Debye temperature: theory against experiment

### Sr(NO3)2 (Pa-3)
| source | value | notes |
|---|---|---|
| r²SCAN | 306 K | calculated |
| lab | 142 K | single crystal, from elastic constants, counted per formula unit not per atom |
| lab | 211 K | from elastic constants, NO3 counted as one unit |

### α-SnSe (Pnma)
| source | value | notes |
|---|---|---|
| r2SCAN+rVV10 | 197 K | calculated |
| lab | 189 K | polycrystal, calorimetric, T^3 term of the low-temperature heat capacity |
| lab | 210 K | orthorhombic, 80 K |
| lab | 142 K | Pnma, 300 K, from elastic constants, from measured mean sound velocity, ultrasonic pulse-echo |

### SnTaS2 (P63/mmc)
| source | value | notes |
|---|---|---|
| r²SCAN | 261 K | calculated |
| lab | 176 K | effective lattice temperature seen by Sn, high-temperature region, 119Sn Mössbauer recoil-free fraction |
| lab | 257 K | polycrystal, calorimetric, T^3 term of the heat capacity just above Tc |
| lab | 229 K | polycrystal, calorimetric, T^3 term of the heat capacity |

### TlBi2 (P6/mmm)
| source | value | notes |
|---|---|---|
| GGA-PBE | 116 K | calculated |
| r2SCAN+rVV10 | 111 K | calculated |
| LDA | 113.6 K | calculated |
| PET-OMAD-S (machine-learned potential) | 101.2 K | calculated |
| SevenNet-0 (machine-learned potential) | 81.27 K | calculated |
| lab | 104 K | hexagonal AlB2-type, ceramic, calorimetric, relaxation calorimetry |

### gamma-CuI
| source | value | notes |
|---|---|---|
| vdW-DF-cx | 174 K | calculated |
| GGA-PBEsol | 186.8 K | calculated |
| PET-OMat-S (machine-learned potential) | 160.6 K | calculated |
| OFR2 | 181 K | calculated |
| r²SCAN | 184 K | calculated |
| LDA | 194 K | calculated |
| rev-vdW-DF2 | 171 K | calculated |
| vdW-DF3-opt2 | 172 K | calculated |
| lab | 181 K | zincblende |
| lab | 165 K | from elastic constants, from the elastic constants measured by Hanson et al. |

### U2RhIn8 (P4/mmm)
| source | value | notes |
|---|---|---|
| r²SCAN | 252 K | calculated |
| lab | 150 K | tetragonal Ho2CoGa8-type, single crystal, calorimetric, specific heat |

### B2 YZn (Pm-3m)
| source | value | notes |
|---|---|---|
| rev-vdW-DF2 | 284.7 K | calculated |
| WC | 290 K | calculated |
| PET-MAD-S 1.6 (machine-learned potential) | 285.5 K | calculated |
| MACE-MPA-0 (machine-learned potential) | 275.4 K | calculated |
| GGA-PBE | 283.9 K | calculated |
| r²SCAN | 306.1 K | calculated |
| LDA | 289.5 K | calculated |
| GGA-PBEsol | 288.8 K | calculated |
| lab | 307 K | from the elastic constants, on a single crystal |
| lab | 306.8 K | single crystal, from elastic constants, single-crystal elastic constants |

### LaPt2Si (Cmcm)
| source | value | notes |
|---|---|---|
| r²SCAN | 201 K | calculated |
| lab | 225 K | polycrystal, calorimetric, low-temperature specific heat |